Calculated properties

compound	space group	case	method	remark	average volume per atom [A^3/atom]	experiment
Ba2TlNbO6	I4/m	-	LDA	-	14.5	-
BaSrCd2Zn2	P-3m1	-	HSE06	-	30.2	-
Ba2HgAuAs2	P-6m2	-	r2SCAN	-	29.0	-
Cd2SiTe4	I-42m	-	r²SCAN+D4	-	34.2	-
In2Ga3AlN6	P3m1	-	GFN1-xTB (tight binding)	-	14.2	-
wolframite-type magnesium tungstate	P2/c	-	LDA	-	10.6	volume 11.00 Å³/atom (diffraction)
L12 Fe3Pt	Pm-3m	-1.5% biaxial strain in the (111) plane	MACE-MPA-0 (machine-learned potential)	-	12.8	unstrained Fe3Pt (Pm-3m): volume 14.49 Å³/atom (diffraction)
Mo3Zn	Pm-3n	-	LDA	-	14.4	-
Cs3Ag2Cl2Br3	I4/mmm	uniaxial strain ∥ [110]: -1%	rev-vdW-DF2	-	37.1	-
Mg2ScNbO6	C2/m	-	MACE-MPA-0 (machine-learned potential)	-	11.6	-
La2PtSi3	Imm2	-	HISS	-	21.5	-
Bi2GeS	I-42d	-	LDA	doubtful: it relaxed to a cell whose proportions differ from the given one's by over 8%	31.8	-
CsRbLa2O4	P-6m2	under biaxial strain of -1.5% in the (0001) plane	SevenNet-0 (machine-learned potential)	-	20.3	-
Pt2Pd	I4/mmm	-	PBEsol	-	14.8	-
cobalt titanate	R-3	-	r²SCAN+rVV10	-	10.1	volume 10.27 Å³/atom (diffraction)
Ga2AlP2As	I-4m2	at p = 2 GPa	r2SCAN	-	20.7	-
CaZnGe	P4/nmm	-	PBEsol	-	20.4	-
Ba2MgSb2	P-3m1	-	PET-MAD-S 1.6 (machine-learned potential)	-	39.1	-
stannous fluoride	C2/m	-	r²SCAN+rVV10	-	15.1	SnF2 (P212121): volume 18.11 Å³/atom (diffraction)
Sc4Al3N7	R3m	-	HSE12s	-	9.9	-
Nb3V3AlSn	R3	-	r2SCAN	-	16.3	-
Sn3GeO8	Cmmm	-	HISS+SOC	-	11.1	-
CdHgBe4S6	P3m1	-	PBEsol	-	17.3	-
Sc2Sn	I4/mmm	-	PBEsol	-	22.3	-
NaScPb2O6	R3	-0.5% biaxial strain in the (10-10) plane	MACE-MPA-0 (machine-learned potential)	-	13.8	-
zinc-blende indium nitride	-	uniaxial strain ∥ [111]: +2.4%	GFN1-xTB (tight binding)	-	17.6	unstrained InN (P63mc): volume 15.39 Å³/atom (diffraction)
CdHgZnSe3	Imm2	-	WC	-	26.4	-
Cd5S4Se	Cm	uniaxial strain ∥ [010]: +4.5%	Stillinger-Weber (force field)	-	26.0	-
La3O4Br	P4/mmm	-	optB86b-vdW	-	19.6	-
In3Ga2P2Sb3	R3m	+0.5% uniaxial strain along [0001]	r2SCAN	-	29.0	-
Li2H6SO3	Amm2	-	rVV10	-	9.2	-
Mg2Zn3CdSe4Te2	P1	-	MACE-MPA-0+D3(BJ) (machine-learned potential)	-	26.7	-